Simulation summary

Formula	Space group	Functional	Remark	Result	measured
orthorhombic ZnErCsTe3	Cmcm	BEEF-vdW	-	lattice constant a 4.448 Å; length of lattice vector b 17.388 Å; lattice parameter c 11.742 Å	a = 4.36, b = 16.706, c = 11.534 Å (153 K, diffraction, on the paper's own axes)
orthorhombic lithium thioindate	-	HSEsol	-	lattice constant a 6.868 Å; length of lattice vector b 8.027 Å; lattice parameter c 6.460 Å	a = 6.887, b = 8.05, c = 6.474 Å (diffraction, on the paper's own axes)
PbCl2-type thorium disulfide	-	B3LYP	-	lattice constant a 7.365 Å; length of lattice vector b 4.385 Å; lattice parameter c 8.753 Å	a = 7.263, b = 4.267, c = 8.617 Å (diffraction, on the paper's own axes)
cubic cesium silver antimony chloride	-	LAK	-	lattice constant a 10.802 Å	a = 10.713 Å (powder X-ray diffraction)
BiCu3S3	P212121	LAK	-	lattice constant a 6.945 Å; length of lattice vector b 8.055 Å; lattice parameter c 10.512 Å	a = 6.716, b = 7.723, c = 10.395 Å (diffraction, on the paper's own axes)
tetragonal Pb2Pd	I4/mcm	r2SCAN+rVV10	-	lattice constant a 6.885 Å; lattice parameter c 5.862 Å	a = 6.849, c = 5.833 Å (CuAl2 type, X-ray diffraction)
α-boron suboxide	-	r2SCAN0	-	lattice constant a 5.350 Å; lattice parameter c 12.236 Å	a = 5.374, c = 12.331 Å (diffraction)
Cd4As2Br3	Pa-3	HSE06+D3	-	lattice constant a 12.537 Å	a = 12.625 Å (150 K, diffraction)
hexagonal GaPtMn	-	r2SCAN+D4	-	lattice constant a 4.314 Å; lattice parameter c 5.548 Å	a = 4.331, c = 5.574 Å (300 K, neutron powder diffraction)
monoclinic Pb2VO8Se2Cl	P21	r2SCANh	-	lattice constant a 8.397 Å; length of lattice vector b 5.285 Å; lattice parameter c 10.783 Å; unit-cell angle β 112.26 deg	a = 8.333, b = 5.317, c = 10.71 Å (single crystal, 293 K, single-crystal X-ray diffraction, on the paper's own axes)
BaGd2CuO5	Pnma	LDA	-	lattice constant a 12.050 Å; length of lattice vector b 5.611 Å; lattice parameter c 7.084 Å	a = 12.321, b = 5.724, c = 7.226 Å (diffraction, on the paper's own axes)
monoclinic rubidium carbonate (Rb2CO3)	P21/c	PBE	-	lattice constant a 5.968 Å; lattice parameter c 7.702 Å; unit-cell angle β 95.41 deg	-
cubic europium hexaboride (EuB6)	Pm-3m	LAK	-	lattice constant a 4.174 Å	a = 4.18 Å (CaB6 type)
zinc blende aluminum antimonide	-	HSE06	-	lattice constant a 6.171 Å	a = 6.13 Å (single crystal, 300 K)
chalcostibite copper antimony disulfide	Pnma	HSE06+D3	-	lattice constant a 5.933 Å; length of lattice vector b 3.735 Å; lattice parameter c 14.218 Å	a = 6.021, b = 3.802, c = 14.501 Å (orthorhombic chalcostibite, powder XRD, on the paper's own axes)
D024 Pd3Hf	-	revPBE+D3	-	lattice constant a 5.576 Å; lattice parameter c 9.144 Å	a = 5.595, c = 9.192 Å (diffraction)
beta-SrCN2	R-3m	SCAN	-	lattice constant a 3.944 Å; lattice parameter c 15.091 Å	a = 3.973, c = 15.028 Å (293 K, diffraction)
FeB-type titanium monosilicide	-	r2SCANh	-	lattice constant a 6.479 Å; length of lattice vector b 3.626 Å; lattice parameter c 4.971 Å	a = 6.55, b = 3.64, c = 4.99 Å (published cell of synthetic TiSi, on the paper's own axes)
C-type scandium oxide	-	HSE06	-	lattice constant a 9.823 Å	a = 9.84 Å (cubic, X-ray diffraction)
MnP-type rhodium germanide	-	BLYP	-	lattice constant a 5.715 Å; length of lattice vector b 3.641 Å; lattice parameter c 6.438 Å	a = 5.704, b = 3.215, c = 6.504 Å (orthorhombic MnP-type, Pnma setting, single crystal X-ray diffraction, on the paper's own axes)
BaGd2ZnO5	Pnma	r2SCAN+rVV10	-	lattice constant a 12.424 Å; length of lattice vector b 5.749 Å; lattice parameter c 7.114 Å	a = 7.157, b = 12.494, c = 5.774 Å (orthorhombic green phase (BaY2CuO5 type), (Pbnm setting, x-ray powder Rietveld refinement, on the paper's own axes)
cubic aluminum nitride (AlN)	F-43m	AM05	-	lattice constant a 4.379 Å	a = 4.38 Å (zincblende, 298 K)
hexagonal Na3Sb	P63/mmc	r2SCAN	-	lattice constant a 5.330 Å; lattice parameter c 9.480 Å	a = 5.37 Å (hP8)
B2 ScCu	Pm-3m	r2SCAN+rVV10	-	lattice constant a 3.225 Å	a = 3.257 Å (experimental lattice constant quoted from earlier work)
C15 Fe2Lu	-	LDA	-	lattice constant a 6.897 Å	a = 7.217 Å
trigonal calcium iodide (CaI2)	P-3m1	B3LYP	it relaxed far from the starting structure	lattice constant a 4.627 Å; lattice parameter c 10.992 Å	a = 4.48, c = 6.96 Å (diffraction)
hexagonal Ti2CS	P63/mmc	revPBE+D3	-	lattice constant a 3.141 Å; lattice parameter c 11.070 Å	a = 3.21, c = 11.2 Å (hexagonal)
CuV2S4	Fd-3m	HSEsol	-	lattice constant a 9.803 Å	a = 9.824 Å (spinel)
orthorhombic copper monotelluride	-	vdW-DF3-opt2	-	lattice constant a 3.209 Å; length of lattice vector b 3.992 Å; lattice parameter c 7.030 Å	a = 3.155, b = 4.092, c = 6.956 Å (diffraction, on the paper's own axes)
delta3-molybdenum mononitride	-	B3LYP	-	lattice constant a 5.783 Å; lattice parameter c 5.651 Å	a = 5.725, c = 5.608 Å (hexagonal, N superlattice)
tetragonal gold(I) iodide (AuI)	P42/ncm	HSE06	-	lattice constant a 4.968 Å; lattice parameter c 13.512 Å	a = 4.35, c = 13.73 Å (diffraction)
Na2W2O7	Cmce	RPBE	-	lattice constant a 7.339 Å; length of lattice vector b 12.414 Å; lattice parameter c 15.403 Å	a = 7.216, b = 11.899, c = 14.716 Å (diffraction, on the paper's own axes)